Calculated properties

| Formula | Space group | Case | Functional | Remark | Result | experiment |
|---|---|---|---|---|---|---|
| BaPt2In2 | I4/mmm | - | GGA-PBEsol | - | product of resistivity and electron mean free path along the c direction 17.86 10⁻¹⁶ Ω m² | - |
| BaAs2B2O7 | R32 | on the lattice of BaSb2B2O7 | r²SCAN | doubtful; without LO-TO splitting | highest phonon wavenumber at q = 0 (without LO–TO splitting) 1206 1/cm | - |
| Cs$_{2}$PbH$_{4}$ | I4/mmm, #139 | - | r²SCAN | - | ΔH$_{f}$ -0.06 eV per atom | - |
| Ba$_{2}$Rh | P$\bar{3}$m1, #164 | - | PET-OMAD-S (machine-learned potential) | - | single-crystal elastic constant C11 26.96 GPa; single-crystal elastic constant C12 8.84 GPa; single-crystal elastic constant C13 -9.69 GPa; single-crystal elastic constant C33 -87.78 GPa; single-crystal elastic constant C44 -74.56 GPa | - |
| Tl$_{2}$Ga$_{2}$S$_{3}$Te | P3m1, #156 | under an applied pressure of 0.5 GPa | evGW0@r²SCAN | - | calculated direct gap E$_{g}$,dir 0.719 eV | - |
| ThSiSe | I4/mmm | +1.5% shear strain between [110] and [001] | r²SCAN-L | - | mean density of states in a window of roughly ±0.2 eV centred on E$_{F}$ 0.130 states/eV per atom; elastic strain energy 0.980 meV per atom; τ 0.881 GPa | - |
| BaSrTe2 | P4/mmm | - | r²SCAN+D3(BJ) | - | ε$_{∞}$ (isotropic average) 5.384; static refractive index n(0) averaged over directions 2.320; optical anisotropy Δn (n$_{e}$ − n$_{o}$) -0.001 | - |
| NiPt$_{2}$Pd | P4/mmm, #123 | - | PET-OMat-S (machine-learned potential) | - | Hill shear modulus 68.23 GPa; Young's modulus (Voigt–Reuss–Hill average) 184.5 GPa; single-crystal elastic constant C11 325.2 GPa; single-crystal elastic constant C12 141.1 GPa; single-crystal elastic constant C13 174.7 GPa; single-crystal elastic constant C33 249.0 GPa | - |
| TaAl | P-6m2 | - | r²SCAN | - | crystal density 10.12 g/cm^3; average nearest-neighbor distance 2.859 angstrom; a 2.920 angstrom; unit-cell edge length c 4.618 angstrom; average distance from the Ta site to its 12 nearest neighbors 2.889 angstrom | - |
| TiAuZn$_{2}$ | F$\bar{4}$3m, #216 | - | GGA-PBEsol | - | single-crystal elastic constant C44 73.91 GPa; free-carrier plasma energy averaged over all directions 4.302 eV; mean ρ$_{0}$ × λ over crystal directions 12.86 10⁻¹⁶ Ω m²; Hill-averaged Poisson ratio 0.399 | - |
| BaYAg$_{2}$ | P4/mmm, #123 | - | vdW-DF-cx | - | atomic volume 26.8 Å³/atom | - |
| LuAlNb2O8 | Cm | - | HSE06 | doubtful: it includes the strain energy of another functional's geometry | energy relative to the composition-weighted average of AlNbO$_{4}$ and LuNbO$_{4}$ in their C2/m forms 73.69 meV per atom | - |
| chalcopyrite ZnGeP2 | I-42d | -1.5% biaxial strain in the (001) plane, other dimensions held | r²SCAN | without LO-TO splitting | highest phonon wavenumber at q = 0 (without LO–TO splitting) 409 1/cm | unstrained ZnGeP2 (I-42d): highest zone-centre phonon = 399 cm⁻¹ (optical phonon spectroscopy) |
| NbRuAs | F$\bar{4}$3m, #216 | - | MS-B86bl | - | atomic volume 17.3 Å³/atom | - |
| MgBe$_{2}$ZnSeS$_{3}$ | Cm, #8 | - | PET-OMat-S (machine-learned potential) | - | bulk modulus B 71 GPa | - |
| Pt$_{4}$NiAu | P4/mmm, #123 | - | GGA-PBEsol | without LO-TO splitting | highest phonon wavenumber at q = 0 (without LO–TO splitting) 246 1/cm | - |